{"formula": "TaSe2", "sg": "P63/mmc", "case": "atomically thin sheet, number of layers: 2", "xc": "optB86b-vdW", "work function Φ [eV]": 5.59, "experiment": "TaSe2 (P63/mmc): work function 5.5 eV (film, 4 layers, in-situ ultraviolet photoemission)"}
{"formula": "Zn5SSe3Te", "sg": "Imm2", "case": "neutral Se vacancy (site 2 of 3), 30-atom supercell", "xc": "HSE06@PBE", "calculated widest band gap in the vicinity of the Fermi level [eV]": 2.108, "calculated highest occupied to lowest unoccupied eigenvalue gap [eV]": 2.108}
{"formula": "Sn3PbSeS3", "sg": "P4/mmm", "xc": "r²SCAN", "remark": "doubtful: the cell and its end members may not have kept one structure", "alloy formation enthalpy from the Pm-3m parent compounds Sn3PbSe4 and Sn3PbS4 [meV atom⁻¹]": 12.11}
{"formula": "TaVMo8Ge3Si3", "sg": "C2", "xc": "r2SCAN+rVV10", "remark": "doubtful: it includes the strain energy of another functional's geometry", "enthalpy of formation [eV per atom]": -0.31}
{"formula": "In4GaBi5", "sg": "I-4m2", "case": "(100) surface, 7.2 Å film", "xc": "WC", "electron affinity [eV]": 4.02}
{"formula": "PtPdSi2", "sg": "Pmn21", "xc": "PET-OMat-S (machine-learned potential)", "atomic volume [Å3/atom]": 15.2}
{"formula": "YScInN3", "sg": "P3m1", "xc": "r²SCAN", "enthalpy of formation [eV per atom]": -1.33}
{"formula": "RuRh3Al4", "sg": "Im-3m", "xc": "GGA-PBEsol", "B0 [GPa]": 216}